Crystal, Symmetry, experimental value, Functional, Remark, Bulk modulus B [GPa]
ordered CaMg0.5Cd1.5Sb2, No. 8, -, GGA-PBEsol, -, 45
MoSiTa2, No. 131, -, GGA-PBEsol, -, 231
AgBaAs, P-6m2, -, PET-OMAD-S (machine-learned potential), -, 49
AgBiBr6Li2, No. 146, -, PET-MAD-S 1.6+D3(BJ) (machine-learned potential), -, 26
ordered Mg0.75Cd0.25ZnZr, No. 107, -, GGA-PBEsol, -, 75
MoNZr, No. 129, -, SG4, -, 264
Ir7V, No. 225, -, HSE06 hybrid DFT, -, 383
CSnZr2, No. 166, -, HSE06 hybrid DFT, -, 132
Al2Se5, No. 87, -, GGA-PBEsol, -, 27
InAlS2, I4/mcm, -, r2SCAN meta-GGA, -, 41
wurtzite GaP, P63mc, GaP (F-43m): bulk modulus 88.7 GPa, r2SCAN meta-GGA, -, 88
HfIrLiSn, No. 216, -, PET-OMat-S (machine-learned potential), -, 144
Ga3BN2P2, Pm, -, PET-OMat-S (machine-learned potential), -, 120
CdNbPd2, No. 123, -, BEEF-vdW, -, 131
SnTaZr2, No. 63, -, GGA-PBEsol, -, 131
ordered Ga0.75Al0.25Sb0.75As0.25, No. 6, -, GGA-PBEsol, -, 55
Al4NbZr, No. 216, -, PET-OMat-S (machine-learned potential), -, 120
KPtO6I, P312, -, MACE-MPA-0+D3(BJ) (machine-learned potential), -, 53
ordered Zn0.5Cd0.5AlAsO, No. 4, -, GGA-PBEsol, -, 80
AlNb, No. 11, -, r2SCAN meta-GGA, -, 151
GeV5, No. 65, -, MACE-MPA-0 (machine-learned potential), -, 167
rocksalt cadmium(II) sulfide, No. 225, "CdS (greenockite, P63mc): bulk modulus 60.7 GPa (single crystal, 298 K, adiabatic, constant electric field)", AFQMC, -, 97
CoMgO2, No. 123, -, MACE-MPA-0 (machine-learned potential), not the ground state, 139
ordered AlP0.6As0.4, No. 5, -, MACE-MPA-0 (machine-learned potential), -, 93